hafnium molybdenum vanadium sulfide HfMoVS$_6$ (P312, #149)
functional: r2SCAN+D3(BJ)
volume: 19 Å³ per atom

V-Co compound VCo (P4/nmm, #129)
functional: PET-OMat-S (machine-learned potential)
volume: 12 Å³ per atom

aluminum gold oxide Al$_3$AuO$_6$ (P$\bar{1}$, #2), at 2 gigapascals
functional: r2SCAN
volume: 10 Å³ per atom

CsK$_2$OCl (P4/mbm, #127)
functional: MACE-MPA-0 (machine-learned potential)
volume: 31 Å³ per atom

NiGa2 (P4/mmm)
functional: r2SCAN
volume: 15 Å³ per atom

NbNO$_2$F$_6$ (C2/m, #12), at 1 gigapascals
functional: HSE06+D3
volume: 14 Å³ per atom

Pt-Ir-Al compound PtIr$_3$Al$_4$ (Im$\bar{3}$m, #229)
functional: LDA
volume: 13 Å³ per atom

cubic perovskite CsCdCl$_3$
functional: PBEsol
volume: 28 Å³ per atom
observed: volume = 28.12 Å³/atom (diffraction)